Calculated properties

formula	symmetry	system	theory	result	observed
C1 O2	No. 167	-	HSE06+D3	V/N 15.1 Å³ per atom	C1 O2 (Pa-3): volume = 14.82 Å³/atom (150 K, diffraction)
chalcopyrite CdSnAs₂	-	-	AM05	V/N 28.2 Å³ per atom	-
CdZnO₂ (cadmium zinc oxide)	No. 141	at 2.5 GPa	r2SCAN meta-GGA	unit cell dimension a 4.553 Å; lattice parameter c 8.801 Å; mass per unit volume 7.637 g/cm^3; average nearest-neighbor distance ⟨dNN⟩ 2.089 Å; shortest O–X distance (X in the first shell) 2.025 Å; longest O bond length in the first coordination shell 2.376 Å	-
Zr₂WRu₃Si₃ (zirconium tungsten ruthenium silicide)	No. 38	-	r2SCAN meta-GGA	mean density of states in a window of roughly ±0.2 eV centred on EF 0.542 states/eV per atom	-